DFT results

PtMo2TaSe8 [P2/m]
functional: r²SCAN+rVV10
calculated band-gap energy: 0.00 eV

In4BaAs2 [C2/m]
functional: PBEsol
atomic volume: 27.4 Å³ per atom

BeSe2 [Pa-3], at 2 GPa
functional: PBEsol
atomic volume: 16.4 Å³ per atom

KNaNb2O6 [Amm2]
functional: PBEsol
E_f: -2.62 eV atom⁻¹

LiBrI6 [R-3m]
functional: HSE06
remark: doubtful
hole effective mass (harmonic mean over directions): 1.600 m_0

SnY4SbS2 [P2/m], under biaxial strain of -1.6% in the (010) plane
functional: r2SCAN
DOS near E_F (about ±0.2 eV): 0.277 states/eV per atom
strain energy: 5.631 meV/atom
mean biaxial stress (tension positive): -2.298 GPa

C4H6N2S2Sn [Pmmn], at 2 GPa
functional: r²SCAN+D3(BJ)
average electron effective mass: 0.93 m_0

SnAlAgS4 [C2], cell parameters taken from AgAlGeS4
functional: r2SCAN
hole effective mass (harmonic mean over directions): 1.731 m_0

ErKS2 [P63/mmc]
functional: PBEsol
total magnetic moment per atom: 0.75 μ_B/atom

Mn2PdGaN [P4/mmm]
functional: optB88-vdW+SOC
remark: not the ground state
total magnetic moment per atom: 0.82 μ_B/atom

Ba4SrSe4S [Immm]
functional: PBEsol
calculated minimum vertical band gap: 1.955 eV

C3H6MoN2O6 [P21/m], at 4.5 GPa
functional: r²SCAN+rVV10
remark: doubtful
hole effective mass (harmonic mean over directions): 2.594 m_0

AlIn5YN7 [R3m], under biaxial strain of +2% in the (0001) plane
functional: HSE06
calculated band-gap energy: 1.45 eV

WTa2S4Se2 [P-6m2], -1.5% biaxial strain in the (0001) plane
functional: HSE06+D3(BJ)
DOS near E_F (about ±0.2 eV): 0.395 states/eV per atom

chalcopyrite GaCuSe2 [I-42d], under biaxial strain of -1.6% in the (110) plane
functional: PBEsol
atomic volume: 21.3 Å³ per atom
lab value: unstrained GaCuSe2 (I-42d): volume 21.76 Å³/atom (293 K, diffraction)

NiSi [Pmmn], +2.25% [001]/[010] shear strain
functional: optPBE-vdW
DOS near E_F (about ±0.2 eV): 0.307 states/eV per atom
⟨v_F⟩: 5.716 10⁵ m/s
strain energy: 2.009 meV/atom
τ_shear: 2.404 GPa